Calculated properties

Crystal, Symmetry, Case, Functional, Remark, Result, observed
monoclinic CaSrSb2As2, #6, on the lattice of BaSrSb2As2, HSE06, -, theoretical energy band gap 0.00 eV, -
monoclinic Au2AsPS8, #5, -, LDA, -, theoretical direct band gap 0.848 eV, -
monoclinic YLu3Sb2Se2, #8, -, r2SCAN, -, frequency of the lowest Γ-point optical mode (negative values denote imaginary frequencies) 64.78 1/cm, -
TaNbMoPd, F-43m, -, MACE-MPA-0 (machine-learned potential), without LO-TO splitting, highest-frequency Γ mode without LO–TO splitting 181 1/cm, -
InHOSe, P21/m, -, r2SCAN+D3(BJ), -, "orientationally averaged electronic relative permittivity εr,∞ 5.022; direction-averaged n(0) 2.241", -
cubic CdRhPdZn, #216, on the lattice of MgRhPdZn, LDA, -, DOS within ~0.2 eV of EF 0.203 states/eV per atom; mean magnitude of the group velocity on the Fermi surface 8.429 10⁵ m/s, -
CaO, P63/mmc, -, r2SCAN, -, elastic modulus C33 315.9 GPa; elastic modulus C44 47.30 GPa; Poisson's ratio νH in the Hill approximation 0.253; longitudinal wave speed cL in a polycrystal 7.759 km/s; vt (polycrystal) 4.465 km/s; Debye temperature (elastic) 614.4 K, "CaO (Fm-3m): Debye temperature 673 K (298 K, from elastic constants, sound velocities); CaO (rock salt, Fm-3m): Poisson's ratio 0.212 (298 K, Hill average of single-crystal constants, ultrasonic pulse), longitudinal speed of sound 8.118 km/s (298 K, Hill average of single-crystal constants, ultrasonic pulse), transverse speed of sound 4.928 km/s (298 K, Hill average of single-crystal constants, pulse ultrasonics)"
tetragonal SrLiBi, #109, -, r2SCAN, doubtful, average electron effective mass 0.11 mₑ, -
MgBeSi2P4, I-4, -, LDA, -, volume per atom 18.2 Å^3/atom, -
tetragonal K2FeGeTe4, #121, -, HSE06, doubtful: the cell isn't fully relaxed, average electron effective mass 0.47 mₑ, -
cubic IrRhZnAl, #216, "-2.4% biaxial strain in the (110) plane, other dimensions held", r2SCAN, -, average nearest-neighbor distance ⟨dNN⟩ 2.523 Å; shortest center-to-vertex distance in the Al coordination polyhedron 2.522 Å; d_max from Al to its first coordination shell 2.570 Å, -
cubic Pd3RuSi8, #221, -, MS-B86bl, -, E_f -0.24 eV per atom, -
Mg2Y2Cu2AsP3, Cm, -, r2SCAN, -, average bond length from P to its 7 closest atoms 2.676 Å; average bond length from As to its 7 closest atoms 2.653 Å, -
monoclinic Zr2TiPdSi4, #6, -, PET-OMat-S (machine-learned potential), -, volume per atom 16.3 Å^3/atom, -
Ta4CuAgAl6, C2/m, -, SOGGA, -, DOS within ~0.4 eV of EF 0.422 states/eV per atom, -
rhombohedral SrPdCl6, #148, -, r2SCAN, -, E_f -1.35 eV per atom, -
tetragonal CuAgCoBr4, #82, -, HSE06, -, volume per atom 29.5 Å^3/atom, -
hexagonal AgCuCo2O4, #187, -, PET-OMat-S (machine-learned potential), -, compression modulus 158 GPa, -
tetragonal TiPtRu2, #123, -, LDA, -, theoretical energy band gap 0.00 eV, -
Sr3As2, P-3m1, -, PBEsol+D3, -, harmonic average of the effective mass of holes over crystal directions 0.247 mₑ, -
monoclinic InGaBAlSb4, #6, -, PET-OMAD-S (machine-learned potential), -, frequency of the lowest Γ-point optical mode (negative values denote imaginary frequencies) 32.40 1/cm, -
TiNb2GaC3, R3m, -, PBEsol, -, volume per atom 11.9 Å^3/atom, -
monoclinic Cl, #14, -, LDA, -, volume per atom 22.9 Å^3/atom, Cl (Cmce): volume 29.05 Å³/atom (diffraction)
BaAl2Te4, I422, -, r2SCAN, -, elastic modulus C33 62.77 GPa; elastic modulus C44 17.97 GPa; Poisson's ratio νH in the Hill approximation 0.241; longitudinal wave speed cL in a polycrystal 3.112 km/s; vt (polycrystal) 1.817 km/s; Debye temperature (elastic) 181.6 K, -
monoclinic MgZn3SeSTe2, #6, -, MACE-MPA-0 (machine-learned potential), -, E_f -0.70 eV per atom, -
monoclinic Zn2CdHgS3Se, #6, -1.2% biaxial strain in the (001) plane, Stillinger-Weber (force field), -, volume per atom 22.8 Å^3/atom, -
tetragonal GaB4P4Sb, #82, -, PBEsol, -, compression modulus 134 GPa, -
TiAuIn, F-43m, -, PET-OMAD-S+D3(BJ) (machine-learned potential), -, E_f -0.26 eV per atom, -
YNbN2, P63/mmc, -, PBEsol, -, elastic modulus C33 520.8 GPa; elastic modulus C44 177.5 GPa; Poisson's ratio νH in the Hill approximation 0.226; longitudinal wave speed cL in a polycrystal 8.088 km/s; vt (polycrystal) 4.815 km/s; Debye temperature (elastic) 695.2 K, -
Sc5Co4Ni, P4/mmm, -, HSE06, -, E_f -0.51 eV per atom, -
trigonal SrVAsO6, #149, -, r2SCAN, doubtful, harmonic average of the effective mass of holes over crystal directions 6.314 mₑ, -
hcp Ca, #194, -, MEAM (force field), -, volume per atom 43.5 Å^3/atom, Ca (Fm-3m): volume 43.34 Å³/atom (diffraction)